DFT results

Experimentally, HfSiO4 (I41/amd) has a volume of 10.73 Å³/atom (diffraction). With DFT-r2SCAN, we obtain for zircon-type HfSiO4 a mean atomic volume of 10.8 Å^3/atom.

With DFT-r2SCAN, we obtain for the tantalum iron arsenide TaFeAs (F-43m) a mean atomic volume of 15.1 Å^3/atom.

Calculations on the Pt-Tl compound PtTl (P6_3/mmc) with DFT-r2SCAN yield a mean atomic volume of 20.8 Å^3/atom.

With DFT-r2SCAN, we obtain for the Ca-Ni-Zn compound CaNi3Zn2 (P-62m) a mean atomic volume of 14.6 Å^3/atom.

Experiment gives ScAlO3 (Pnma) a volume of 9.30 Å³/atom (293 K, diffraction). With DFT-r2SCAN, we obtain for the scandium aluminum oxide ScAlO3 (P6_3/mmc) a mean atomic volume of 10.3 Å^3/atom.

With DFT-r2SCAN, we obtain for the Ni-Cd-In compound Ni2CdIn2 (P-3m1) a mean atomic volume of 17.5 Å^3/atom.

Calculations on the cesium tin bromide CsSnBr3 (Imma) with r2SCAN+rVV10 yield a mean atomic volume of 38.2 Å^3/atom.

Calculations on K3Na3(NO2)Br5 (Cm) with DFT-r2SCAN yield a mean atomic volume of 26.5 Å^3/atom.

With r2SCAN+D4, we obtain for BiGaBr4 (C2/m) a mean atomic volume of 33.4 Å^3/atom.

Calculations on RbKCeTeO6 (F-43m) with r2SCAN+rVV10 yield a mean atomic volume of 14.5 Å^3/atom.

Calculations on (NO)(BF4) (C2) with rev-vdW-DF2 yield a mean atomic volume of 14.6 Å^3/atom.

Calculations on the scandium molybdenum oxide Sc2Mo3O12 (Pbcn) with DFT-r2SCAN yield a mean atomic volume of 18.2 Å^3/atom.